Computed values

The (11-20) surface of CuPt-ordered GaInSb2 (slab thickness = 6.7 Å) was studied in MACE-MPA-0+D3(BJ) (machine-learned potential), where its surface energy equals 0.59 J/m2.

Within LDA, a neutral Ti vacancy in Ba2ZrTiO6 (space group P4mm) (40-atom cell) is found to have a mean outward shift of the defect site's first shell of neighbours of 0.144 Å and a largest shift of a host atom of 0.292 Å.

A neutral silicon-on-germanium antisite defect (site 2 of 5) in SiGe5N8 (space group Pm, monoclinic) (28 atoms/cell) was studied in HSE06@PBE, where its calculated widest gap near the Fermi level equals 4.081 eV and its calculated gap between filled and empty levels equals 4.081 eV.

Within GGA-PBEsol, Al2GaBSb4 (space group P3m1, trigonal) is found to have a density of states within about 0.4 eV of the Fermi level of 0.079 states/eV per atom.

Within LDA, the (010) surface of WNb (space group Cmmm, orthorhombic) (slab thickness = 11.2 Å) is found to have a work function of 4.87 eV.

rutile SnO2 (space group P42/mnm, tetragonal) was studied in revTPSS, where its calculated band gap equals 1.16 eV. As measured, SnO2 (P42/mnm) has a band gap of 3.6 eV (300 K, optical).

rock-salt PbTe (space group Fm-3m) was studied in HSE, where its calculated smallest direct gap equals 1.201 eV. When PbTe (Fm-3m) is measured, the smallest direct gap is 0.32 eV (rocksalt, 300 K).

A sheet of BiSbSe3 was studied in HSEsol (remark: doubtful), where its electron affinity equals 4.98 eV.

Within GGA-PBEsol, niobium at the tantalum position in MoWTa (space group I4mm, tetragonal) (substitution level 1/9) is found to have a density of states within about 0.4 eV of the Fermi level of 0.457 states/eV per atom.

CdPbS2 (space group R-3m, rhombohedral) was studied in HSE06@PBE, where its calculated smallest direct gap equals 1.652 eV.

Ag2CO3 (space group P63/mmc, hexagonal) was studied in HSE03, where its calculated band gap equals 2.07 eV. In the lab, Ag2CO3 (monoclinic, P21/m) shows a band gap of 2.5 eV.

In3GaAs4 (space group Amm2) was studied in MACE-MPA-0+D3(BJ) (machine-learned potential), where its shear modulus (Hill average) equals 21.68 GPa, its Young's modulus (Hill average) equals 57.86 GPa, its Poisson's ratio (Hill average) equals 0.334, its Vickers hardness (empirical estimate) equals 3.274 GPa, its longitudinal speed of sound in a polycrystal equals 4.007 km/s and its transverse speed of sound in a polycrystal equals 1.999 km/s.

Within PBE+D3(BJ), gallium at the hafnium position in HfSSe (space group P3m1, trigonal) (biaxial ε∥ = +1% on (0001), 25% Ga) is found to have a calculated gap between filled and empty levels of 0.000 eV.

Within PBE0@PBE, the (110) surface of CdTe (slab thickness = 11.7 Å) is found to have an ionization energy of 6.11 eV. In experiments on it, the ionisation energy is 5.8 eV ((110) face).

The (11-20) surface of N-phase NbNaO3 (slab thickness = 8.2 Å) was studied in GGA-PBEsol, where its surface energy equals 1.03 J/m2.

β-Si3N4 (space group P63/m, hexagonal) was studied in GGA-PBE, where its volume equals 10.6 Å³/atom. Experimentally, it has a volume of 10.39 Å³/atom (200 K, diffraction).